monoclinic strontium yttrium niobate (P21/c), at 8 GPa | PBEsol | atomic volume: 13.2 Å3/atom [lab value: Sr2YNbO6 (P21/c) at ambient pressure: volume = 14.05 Å³/atom (293 K, diffraction)]
rhombohedral NaRb2Ag3BiSb (R3m) | PBEsol | c44: 2.67 GPa
rhombohedral Be3ZnTe3S (R3m) | r2SCAN | atomic volume: 21.8 Å3/atom
pyrite-type SiN2, +2.4% uniaxial strain along [001] | PET-OMat-S (machine-learned potential) | E_strain: 7.983 meV/atom | uniaxial stress (+ tensile, − compressive): 13.75 GPa
orthorhombic FeCu2 (Fmmm) | GAM (remark: not the ground state) | computed E_gap: 0.00 eV
triclinic AlGaSSe2 (P1) | PET-OMat-S (machine-learned potential) | vt (polycrystal): 2.380 km/s | θD from elastic constants: 256.6 K
cubic Be3HgTe4 (P-43m) | HSE06 | computed E_gap: 1.70 eV
tetragonal Mo4IrRhNi2 (P4/mmm) | PBEsol | minimum optical phonon frequency ω_min at the Γ point (imaginary modes negative): 120.5 1/cm
monoclinic Zr2SnSSe5 (Cm) | r2SCAN+D3(BJ) (remark: doubtful) | atomic volume: 25.7 Å3/atom
monoclinic Cu4ZrSnSe6 (Cm) | MACE-MPA-0 (machine-learned potential) (remark: without LO-TO splitting) | highest-frequency Γ mode without LO–TO splitting: 252 1/cm
tetragonal Li2CdSiSe4 (I-42m) | SevenNet-0 (machine-learned potential) | c44: 14.54 GPa | polycrystalline Poisson's ratio ν (Hill average): 0.322 | longitudinal sound velocity vl (polycrystalline): 3.445 km/s | vt (polycrystal): 1.764 km/s | θD from elastic constants: 201.8 K
Hf3Se2Te4 (P-3m1) | r2SCAN+D3(BJ) | minimum optical phonon frequency ω_min at the Γ point (imaginary modes negative): 17.40 1/cm
tetragonal NiTa3Nb2Ru6 (P4mm) | r2SCAN | mass per unit volume: 12.66 g/cm3 | ⟨dNN⟩: 2.660 Å | lattice parameter a: 3.132 Å | length of lattice vector c: 18.64 Å | average of the 8 shortest interatomic distances from the Ni site: 2.579 Å
monoclinic SrBa2YTe4 (P2/m) | r2SCAN | average of the 6 shortest interatomic distances from the Ba site: 3.480 Å
V2Al (I4/mmm), on the lattice of Nb2Al | PBEsol | N(E) within ~0.2 eV of EF: 1.249 states/eV per atom | mean carrier speed at the Fermi energy: 2.133 10⁵ m/s | GH: 47.90 GPa | VRH-averaged elastic modulus E: 111.5 GPa | c11: 91.49 GPa | c12: 38.35 GPa
orthorhombic BeSiN2 (Pna21) | PET-MAD-S 1.6 (machine-learned potential) | atomic volume: 8.3 Å3/atom [lab value: volume = 8.36 Å³/atom (diffraction)]
Co3Ni (P63/mmc), at 8 GPa | mBEEF (remark: doubtful: it includes the strain energy of another functional's geometry) | enthalpy relative to the P-6m2 phase: -29.65 meV/atom
NbVS2Se2 (P-3m1), spins alternating (0001) planes | rVV10 | lattice parameter a: 3.407 Å | length of lattice vector c: 12.12 Å | mass per unit volume: 4.987 g/cm3 | ⟨dNN⟩: 2.512 Å
hexagonal platinum silicide (P63/mmc), on the lattice of PtGe | HSE06 | N(E) within ~0.2 eV of EF: 0.290 states/eV per atom | mean carrier speed at the Fermi energy: 11.48 10⁵ m/s
orthorhombic Cu2HgSnSSe3 (Aem2) | r2SCAN | mass per unit volume: 6.184 g/cm3 | ⟨dNN⟩: 2.395 Å | lattice parameter a: 8.168 Å | b-axis lattice constant: 8.240 Å | length of lattice vector c: 11.42 Å
BaPdZn3 (Pm-3m) | OFR2 | N(E) within ~0.2 eV of EF: 0.503 states/eV per atom
Ag4Cd2Si2SeSTe6 (P1) | HSE06 | computed E_gap: 1.05 eV
rhombohedral Mg3Pt2In2 (R-3m), on the lattice of Mg3Ni2In2 | r2SCAN+rVV10 | N(E) within ~0.2 eV of EF: 0.262 states/eV per atom
cubic SrCaFeH6 (F-43m) | SCAN | enthalpy of formation: -0.62 eV per atom